DFT results

Cd2SnGeO6 (space group No. 146), under an applied pressure of 16 GPa by DFT (LDA) => calculated minimum direct band gap 1.623 eV
GeSi2N4 (space group No. 9), +0.5% biaxial strain parallel to (010) by DFT-PBE => calculated minimum direct band gap 3.152 eV
MoSSe, two-dimensional structure by PW91 => calculated minimum direct band gap 1.557 eV
cubic BaTiO3 (space group No. 221) by GW (G₀W₀@LDA) => calculated minimum direct band gap 3.185 eV; vs measured: band gap = 3.41 eV (thermal gap from high-temperature equilibrium conductivity (above 600 C), conductivity minimum vs PO2)
Cu2AlGaO4 (space group No. 44), (001) in-plane biaxial strain of +1%, no out-of-plane cell relaxation by r2SCAN+D4 => calculated minimum direct band gap 1.715 eV
gamma-GaSe (space group R3m), +0.8% biaxial strain in the (0001) plane by HSE06@PBE (remark: doubtful: the step to a band edge, which was taken from another method's bands, may not hold here) => calculated minimum direct band gap 1.121 eV; vs measured: unstrained GaSe (R3m): band gap = 2.0 eV
Ba2HfO4 (space group No. 139) by DFT-r2SCAN => calculated minimum direct band gap 4.042 eV
Li2SbOF5 (space group No. 144) by DFT-r2SCAN => calculated minimum direct band gap 3.111 eV
In2GaAlP4 (space group No. 115) by GW (G₀W₀@PBE) => calculated minimum direct band gap 1.780 eV
Ga5As3Sb2 (space group No. 8), -1.2% biaxial strain parallel to (001) by DFT-PBE => calculated minimum direct band gap 0.207 eV; vs measured: GaAs0.6Sb0.4 (alloy, F-43m): band gap = 0.95 eV (298 K, E0 transition; flash-evaporated films and bulk samples, optical measurement)
Ge2Sb2Se5 (space group Cm), -0.8% biaxial strain in the (010) plane by HSEsol => calculated minimum direct band gap 0.348 eV
TaSbO5 (space group No. 65), under an applied pressure of 20 GPa by DFT-r2SCAN => calculated minimum direct band gap 1.484 eV
InP, -3% biaxial strain parallel to (001) by HSE06@PBE => calculated minimum direct band gap 1.177 eV; vs measured: unstrained InP (sphalerite, F-43m): band gap = 1.35 eV (at Γ)
Ba3ZrTi2O9 (space group No. 38) by rSCAN => calculated minimum direct band gap 3.122 eV
Sr2SnS4 (space group No. 40), uniaxial strain ∥ [100]: -1% by HSE06@PBE => calculated minimum direct band gap 3.557 eV
SnGeSb4S8 (space group No. 8), same cell size and shape as SnGeSb4Se8 by revTPSS => calculated minimum direct band gap 0.382 eV
Ca2ScNbO6 (space group No. 123) by DFT-HSE06 => calculated minimum direct band gap 2.751 eV
Cd2In2O5 (space group No. 164), under an applied pressure of 4 GPa by GLLB-SC => calculated minimum direct band gap 1.746 eV
Al2PAs (space group No. 156), -2% biaxial strain parallel to (0001) by DFT-r2SCAN => calculated minimum direct band gap 2.513 eV
Sc5AlN6 (space group C2/m) by DFT-PBEsol (remark: doubtful: the gap is so narrow that the bands may be crossed or inverted) => calculated minimum direct band gap 0.657 eV
AlPO4 (space group No. 4) by HSE06@PBE => calculated minimum direct band gap 7.278 eV
2H-SnS2 by LAK => calculated minimum direct band gap 2.546 eV; vs measured: smallest direct gap = 2.88 eV (CdI2 type (C6), direct transition, optical absorption)
PbCaZrTiO6 (space group No. 216) by DFT-HSE06 => calculated minimum direct band gap 4.005 eV
BiSbSTe2, two-dimensional structure, biaxial strain ε∥ = -0.5% by DFT-PBE => calculated minimum direct band gap 1.097 eV